DFT results

With G₀W₀@r²SCAN, we obtain for orthorhombic Ba2SmInSe5 (space group Cmc21) (on the r2SCAN+rVV10 structure) (remark: 4f levels left out) a theoretical Eg of 2.43 eV.

With PBE, we obtain for monoclinic potassium metasilicate (space group P21/c) (remark: it relaxed far from the starting structure) an enthalpy of formation of -2.32 eV atom⁻¹. As measured, K2SiO3 (phase not stated) has a formation enthalpy of -2.644 eV/atom (298 K).

With optB86b-vdW, we obtain for β-triniobium octabromide an enthalpy of formation of -0.97 eV atom⁻¹.

Calculations on trigonal strontium digermanide with r²SCAN yield an a of 4.127 Å and a cell parameter along the c axis of 5.167 Å. When SrGe2 (P-3m1) is measured, a = 4.104, c = 5.165 Å (diffraction).

Calculations on Yb2CdS4 thiospinel with r²SCAN+D3 yield an a of 11.063 Å. In experiments on it, a = 11.04 Å (spinel).

With r²SCAN+D4, we obtain for cubic TiFe (space group Pm-3m) an average volume per atom of 12.6 Å3/atom. In the lab, it shows a volume of 13.18 Å³/atom (diffraction).

With vdW-DF3-opt2, we obtain for andradite (Ca3Fe2Si3O12) a c33 of 263 GPa, a c44 of 75.7 GPa and a c66 of 75.7 GPa. When it is measured, the C44 is 85 GPa (andradite, garnet, single crystal, 298 K, 96 mol% andradite).

Calculations on α-zirconium monosilicide (space group Pnma) with MS2 yield an average volume per atom of 17.5 Å3/atom. Experiment gives it a volume of 17.41 Å³/atom (diffraction).

Calculations on antifluorite lithium telluride with HSE06 yield an enthalpy of formation of -1.17 eV atom⁻¹. Experiment gives it a formation enthalpy of -85 kcal/mol (298 K).

Calculations on orthorhombic Ba4Ru3O10 (space group Cmce) with revPBE+D3 yield an a of 5.771 Å, a lattice parameter b of 13.267 Å and a cell parameter along the c axis of 13.113 Å. As measured, Ba4Ru3O10 (Cmce) has a = 5.782, b = 13.279, c = 13.088 Å (300 K, neutron powder diffraction, on the paper's own axes).

With vdW-DF-cx, we obtain for wurtzite ZnO (space group P63mc) a B0 of 141 GPa. As measured, it has a bulk modulus of 142.4 GPa (wurtzite).

With r²SCAN, we obtain for orthorhombic BaSm2ZnO5 (space group Pnma) an electronic part of the relative permittivity (εel) of 4.31.

Calculations on monoclinic aluminum molybdate with PBE+U yield an electronic part of the relative permittivity (εel) of 3.13.

With r²SCAN+rVV10, corrected for spin-orbit coupling, we obtain for orthorhombic Bi6Cu3S10I (space group Pnma) an enthalpy of formation of -0.32 eV atom⁻¹.

With revPBE+D3, we obtain for PtAs2 (space group Pa-3) a shear modulus (isotropic average) of 93.7 GPa, a polycrystalline elastic modulus E of 235 GPa, a ν_iso of 0.254, a c11 of 333 GPa, a c12 of 71.8 GPa and a c13 of 71.8 GPa.

Calculations on filled skutterudite CeFe4P12 with PBEsol yield a shear modulus (isotropic average) of 143 GPa, a polycrystalline elastic modulus E of 338 GPa, a ν_iso of 0.184, a c11 of 385 GPa, a c12 of 74.6 GPa and a c13 of 74.6 GPa.

Calculations on marcasite-type iron diselenide (space group Pnnm) with AM05 yield an average volume per atom of 15.8 Å3/atom. When it is measured, the volume is 16.48 Å³/atom (50 K, diffraction).

Calculations on half-Heusler MnIrSn with MS2 yield an a of 6.118 Å. Measurements on it find a = 6.182 Å (diffraction).

With BLYP, we obtain for tetragonal Pb2MnO4 (space group P-421c) (remark: in its own antiferromagnetic order) a magnetic moment of 0.00 Bohr magnetons per atom.

Calculations on cubic MnGa4 (space group Im-3m) with MS2 yield an average volume per atom of 17.0 Å3/atom.

With r²SCAN+D4, we obtain for cubic perovskite cesium tin trichloride an a of 5.544 Å. As measured, it has a = 5.589 Å (powder XRD).

With LAK, we obtain for CdI2-type magnesium iodide (space group P-3m1) an enthalpy of formation of -1.11 eV atom⁻¹. When it is measured, the formation enthalpy is -364 kJ/mol (298 K).

Calculations on rhombohedral rubidium metaborate (space group R-3c) with B3LYP yield a theoretical Eg of 5.74 eV.

Calculations on monoclinic Tl2Hg3Te4 (space group C2/c) with HSE06 yield an average volume per atom of 34.4 Å3/atom. As measured, it has a volume of 31.42 Å³/atom (293 K, diffraction).

Calculations on orthorhombic lanthanum gallate (on the r2SCAN structure) with r²SCANh yield a theoretical Eg of 5.29 eV. Experimentally, LaGaO3 (Pnma) has a band gap of 4.4 eV (orthorhombic perovskite).

With vdW-DF-cx, we obtain for pyrite-type osmium disulfide an average volume per atom of 14.8 Å3/atom. Experimentally, OsS2 (Pa-3) has a volume of 14.79 Å³/atom (diffraction).

Calculations on orthorhombic K2CuNbS4 (space group Fddd) (on the r2SCAN+rVV10 structure) with DD-RSH-CAM with spin-orbit coupling yield a theoretical Eg of 4.02 eV.

With revPBE, we obtain for trigonal Pd2In3 (space group P-3m1) an average volume per atom of 21.2 Å3/atom.

Calculations on fcc copper with revPBE+D3 yield an average volume per atom of 11.0 Å3/atom. Experimentally, it has a volume of 11.60 Å³/atom (diffraction).

Calculations on YGG (yttrium gallium garnet) with B3LYP yield a theoretical Eg of 5.50 eV. Experimentally, it has an optical gap of 5.93 eV (8 K, host exciton peak).

With r²SCAN, we obtain for cubic cesium (space group Fm-3m) an average volume per atom of 124.5 Å3/atom. As measured, Cs (Im-3m) has a volume of 110.45 Å³/atom (5 K, diffraction).

Calculations on CsCl-type TiRu with rev-vdW-DF2 yield an enthalpy of formation of -0.76 eV atom⁻¹. In experiments on TiRu (Pm-3m), the formation enthalpy is -154 kJ/mol (by calorimetry).